DFT results

crystal & space group & case & lab value & method & result \\
\hline
Ba$_{3}$O$_{10}$RuSn$_{2}$Sr & Cmc2$_{1}$, No. 36 & - & - & DFT-r2SCAN & formation energy -2.3 eV per atom \\
AgInTe$_{2}$ & Pna2$_{1}$, No. 33 & - & AgInTe2 (I-42d): formation enthalpy -115 kJ/mol, or -0.298 eV per atom (at 298 K, by electromotive force measurements) & r2SCAN+rVV10 & formation energy -0.3 eV per atom \\
Mg4HfSn4GeF30 & P1 & - & - & DFT-HSE06 & calculated band gap 4.7 eV \\
In$_{4}$Si$_{6}$Te$_{2}$TiZr$_{3}$ & Amm2, No. 38 & - & - & DFT-r2SCAN & density 6.04 g/cm³; energy above competing phases 53 meV/atom; cohesive energy 4.53 eV/atom; states at Fermi level 0.29 per eV per atom \\
Al$_{10}$Si$_{2}$Sr$_{3}$ (101) & I4/mmm, No. 139 & - & - & DFT-r2SCAN & work function 3.5 eV \\
In4Sn3O12 & P-1 & (10-4) surface & - & DFT-r2SCAN & surface energy 1.0 J/m² \\
Ba$_{2}$In$_{2}$O$_{6}$Sr (010) & C2/c, No. 15 & - & - & DFT-r2SCAN & surface energy 0.8 J/m² \\
Ni$_{7}$Te$_{2}$Zn$_{4}$ & P4mm, No. 99 & - & - & DFT-r2SCAN & bulk modulus 125 GPa \\
FeGe$_{2}$Y & P2$_{1}$/m, No. 11 & neutral iron vacancy ($\mathrm{V_{Fe}}$), Fe-rich conditions & - & DFT-r2SCAN & formation energy -0.2 eV \\
Cr2GeSb4O13 & P-1 & - & - & r2SCAN+U & largest atomic moment 2.42 μB; magnetisation 0.00 T; lead of parallel spins over the best other order -5.5 meV per magnetic atom \\
Mg2Ga2O3 & R-3m & - & - & DFT-r2SCAN & formation energy -1.9 eV per atom \\
Fe$_{7}$Pt$_{24}$ & Pm$\bar{3}$m, No. 221 & - & - & DFT-r2SCAN & density 18.15 g/cm³; cohesive energy 5.71 eV/atom; states at Fermi level 0.738 per eV per atom \\